Simulation summary

crystal  symmetry  case  method  remark  result  experiment
tetragonal TaBiBa2O6  I4/m, #87  on the lattice of Sr2BiTaO6  LDA  -  harmonic average of the effective mass of holes over crystal directions 0.393 m_0  -
trigonal HfC  P3m1, #156  -  PBEsol  doubtful: it includes the strain energy of another functional's geometry  ΔHf 0.06 eV per atom  HfC (NaCl type, Fm-3m): formation enthalpy -219 kJ/mol
cubic ZrHf3O8  P-43m, #215  -  PBE  -  ⟨ε∞⟩ 5.238; orientationally averaged refractive index in the long-wavelength limit 2.289; optical birefringence (extraordinary minus ordinary) 0.000  -
tetragonal BiInLa  I41md, #109  -  PBE  -  volume 33.3 A^3/atom  -
L12 FePd3  -  -  MACE-MPA-0 (machine-learned potential)  without LO-TO splitting  ω_max(Γ) 207 cm-1  -
tetragonal NbBiBa2O6  P4/mmm, #123  at 12 GPa  r2SCAN  -  calculated energy band gap 0.00 eV  NbBiBa2O6 (double perovskite, R-3): band gap 2.8 eV (film, 300 K, UV-vis-NIR absorption)
Li4PH  I41/a  -  PBE+D3  -  calculated energy band gap 1.04 eV  -
InGaPAs  P3m1  -  PBE  -  volume 25.2 A^3/atom  -
auricupride (Cu3Au)  -  on the lattice of PdCu3  r2SCAN  -  density of states within about 0.2 eV of the Fermi energy 0.263 states/eV per atom; GH 64.01 GPa; E_VRH 173.9 GPa; elastic stiffness coefficient c11 253.9 GPa; elastic stiffness coefficient c12 180.8 GPa; elastic stiffness coefficient c44 93.16 GPa  unstrained Cu3Au (Pm-3m): C11 190.7 GPa (single crystal), C12 138.3 GPa (single crystal), C44 66.3 GPa (single crystal); unstrained Cu3Au (fcc, Fm-3m): Young's modulus 114.74 GPa (polycrystal)
LaCuPCl  R3m  -  PBE  -  ΔHf -0.96 eV per atom  -
tetragonal BeLiP  P4/nmm, #129  -  PBE+D3(BJ)  -  GH 50.43 GPa; E_VRH 122.4 GPa; elastic stiffness coefficient c11 196.1 GPa; elastic stiffness coefficient c12 7.44 GPa; elastic stiffness coefficient c13 26.87 GPa  -
W2Se3S  -  nanosheet  r2SCAN  doubtful  E_vac − E_CBM 3.93 eV  -